First-principles data

We ran DFT-r2SCAN on Mn₂Al₄GaGe (P6̄m2) (1 + 1 superlattice) (remark: doubtful) and found that its net magnetization is 0.21 μB per atom. When ErIrGe₃ (I4mm) is calculated with PBEsol+SOC, the net magnetization is 0.46 μB per atom. We ran vdW-DF2 on LaFeO₃ (lanthanum orthoferrite) (Pm3̄m) and found that its net magnetization is 0.47 μB per atom. Experimentally, LaFeO3 (orthorhombic perovskite, Pnma) has a saturation moment per atom of 0.0088 μB (single crystal, in a saturating field, weak ferromagnetic moment of canted antiferromagnet, bulk). We ran HSEsol on SmBiO₂Br₂ (P4mm) (1 + 1 superlattice) and found that its net magnetization is 0.83 μB per atom. When Zn₂VS₄ (I4̄) is calculated with optB88-vdW, the net magnetization is 0.14 μB per atom. When Ta₅VPd₂ (P4̄m2) is calculated with DFT-r2SCAN, the net magnetization is 0.10 μB per atom. We ran BEEF-vdW on InCrFBrCl (Pmmm) (1 + 1 superlattice) and found that its net magnetization is 0.80 μB per atom. We ran DFT-PBEsol on LaGdTa₂O₈ (P2) (1 + 1 superlattice) and found that its net magnetization is 0.58 μB per atom. We ran DFT-HSE06 on Co₃Pt (P4/mmm) and found that its net magnetization is 1.64 μB per atom. We ran optB88-vdW+U on GdYIn₂Al₄ (P4/mmm) (1 + 1 superlattice) and found that its net magnetization is 0.89 μB per atom. When VSnO₄ (Cmmm) (1 + 1 superlattice) is calculated with WC, the net magnetization is 0.17 μB per atom. When Ni (nickel) is calculated with PBEsol+SOC, the net magnetization is 0.64 μB per atom. In the lab, it shows a saturation moment per atom of 0.62 μB (fcc). When Eu₂Li₂Te₂HF (P2₁/m) (2 + 2 superlattice) is calculated with mBEEF, the net magnetization is 1.75 μB per atom. When Gd₄BiSbO₄ (Pmmn) (2 + 2 superlattice) is calculated with DFT-HSE06, the net magnetization is 2.80 μB per atom. When Ni2Au (P-3m1) is calculated with OFR2, the net magnetization is 0.42 μB per atom. We ran DFT-PBEsol on CoNiCuSn (Pm) (2 + 2 superlattice) and found that its net magnetization is 0.05 μB per atom. We ran HISS on FeCoRuGe (R3̄m) (2 + 2 superlattice) and found that its net magnetization is 1.27 μB per atom. Measurements on FeCoRuGe (F-43m) find a saturation moment per atom of 1.25 μB (5 K, isothermal magnetisation). We ran DFT (LDA) on NdPt₂SiGe (I4mm) (1 + 1 superlattice) and found that its net magnetization is 0.69 μB per atom. When CrWMn2O8 (Amm2) (1 + 1 superlattice) is calculated with DFT-HSE06, the net magnetization is 0.83 μB per atom. When NiPtAuZn (P4/mmm) (2 + 2 superlattice) is calculated with DFT-r2SCAN, the net magnetization is 0.16 μB per atom. When half-Heusler TmPdSb is calculated with PBEsol+SOC, the net magnetization is 0.46 μB per atom. We ran DFT-PBEsol on CoRu₂Sb (P4/mmm) (remark: not the ground state; doubtful) and found that its net magnetization is 0.41 μB per atom. When CoCuAuNi2 (P4mm) (1 + 1 superlattice) is calculated with DFT-PBEsol, the net magnetization is 0.50 μB per atom. When MnPd₂Pt₂Ni₃ (P4/nmm) (2 + 2 superlattice) is calculated with DFT-PBEsol, the net magnetization is 0.83 μB per atom.